First-principles data

RuMn7N8 [Fmmm, #69], short dopant–dopant distance | HSE06 (remark: not the ground state) | M_tot per cell: 54 μ_B | largest on-site spin moment: 3.757 μ_B
BiSb3S3Te3, Ge substituting for Bi in a sheet, 1 in 4 | PBEsol | unit cell dimension a: 4.049 Å | b-axis lattice constant: 7.039 Å | separation of the outermost nuclei along the surface normal: 7.490 Å | doped-site bond distance d_avg, averaged over the 6 nearest neighbours: 2.810 Å | areal strain based on area per atom: -1.424 %
InAg2Au [P4/mmm, #123], Hg_{In}, substituted fraction x = 1/8 | r2SCAN | N(E) within ~0.4 eV of EF: 0.304 states/eV per atom
Au2Ca2AsSb [P3m1, #156] | HSE06 | N(E) within ~0.2 eV of EF: 0.029 states/eV per atom
InTi3N(100) slab [C2/m, #12], d_slab = 13.3 Å | r2SCAN | surface energy γ: 1.68 J/m2
GaIn7P4As4 [Pmm2, #25] | r2SCAN | unit cell dimension a: 8.408 Å | b-axis lattice constant: 8.425 Å | cell parameter along the c axis: 5.946 Å
AuBaSbSe3(010) slab [P2_1/m, #11], d_slab = 6.1 Å | PBEsol | electron affinity: 3.65 eV
RhNaSe2 [R-3m, #166] | PET-OMat-S (machine-learned potential) | ΔEf: -0.68 eV/atom
InNi6Sb [P-6m2, #187], In_{Ni}[0] (site 1 of 2), simulation box of 24 atoms | HSE06 | N(E) within ~0.4 eV of EF: 0.402 states/eV per atom
Sn4Pb2TeSSe4 [Cmmm, #65] | GAM | atomic volume: 31.7 Å3/atom
InZr4Hf [P2/m, #10] | HISS | atomic volume: 22.8 Å3/atom
MnYC2(11-20) slab [P6_3/mmc, #194], d_slab = 6.7 Å | r2SCAN | N(E) within ~0.2 eV of EF: 0.287 states/eV per atom | spin polarization P close to the Fermi level: -27.51 % | largest on-site spin moment: 2.904 μ_B
Nb4GaC2 [R-3m] | r2SCAN | N(E) within ~0.4 eV of EF: 0.425 states/eV per atom
Al2K2O3F2 [C2/m, #12], P_{O} (4-fold site), substituted fraction x = 1/12 | r2SCAN+D4 | M_tot per cell: 1 μ_B | largest on-site spin moment: 0.445 μ_B
InSbSe3 [P3m1, #156], two-dimensional crystal, 2-layer | N12-SX (remark: doubtful) | VBM depth below vacuum: 4.95 eV
Ga3AlB4N8 [Cm], neutral N vacancy (site 5 of 6), 32-atom cell | r2SCAN | M_tot per cell: 1 μ_B | largest on-site spin moment: 0.075 μ_B
La4CaTe5 [I4/m, #87], P_{Te} (next to 1 Ca and 5 La), substituted fraction x = 1/15 | r2SCAN | substitutional energy: -0.24 eV
Ca3GeN [Pm-3m, #221], Pb_{Ge}, substituted fraction x = 1/8 | HSE06 | N(E) within ~0.4 eV of EF: 0.537 states/eV per atom
wolframite-type NiMoO4 [P2/c], Sn substituting for Ni, 1 in 4 | r2SCAN (remark: not the ground state) | unit cell dimension a: 4.632 Å | b-axis lattice constant: 5.663 Å | cell parameter along the c axis: 4.941 Å | doped-site bond distance d_avg, averaged over the 6 nearest neighbours: 2.056 Å | volumetric strain based on volume per atom: 2.995 %
VNbO5 [Pnma, #62], Ir_{V}, substituted fraction x = 1/4 | PBEsol | calculated maximum bandgap in the neighbourhood of the Fermi energy: 0.585 eV | calculated electronic gap between occupied and empty levels: 0.585 eV
Zn7S2Se5 [Cm], neutral Zn vacancy (site 6 of 7), 42-atom cell | r2SCAN (remark: doubtful: the moment doesn't fit the electron count, so bands are partly filled on this k-mesh) | M_tot per cell: 0.868 μ_B | largest on-site spin moment: 0.126 μ_B
L1₁-ordered CuPt, Mg_{Cu}, substituted fraction x = 1/16 | SOGGA | N(E) within ~0.4 eV of EF: 0.495 states/eV per atom
TeS [P2_12_12_1, #19], V_{S}[0] (site 1 of 2), 32-atom supercell, S-rich conditions | LDA (remark: doubtful: it includes the strain energy of another functional's geometry) | formation enthalpy: 0.78 eV
Ba2BiTaO6 [C2/m] | LDA | calculated maximum bandgap in the neighbourhood of the Fermi energy: 2.465 eV | calculated electronic gap between occupied and empty levels: 2.465 eV; vs observed: Ba2BiTaO6 (R-3): band gap = 3.2 eV (film, 40 nm, optical absorption)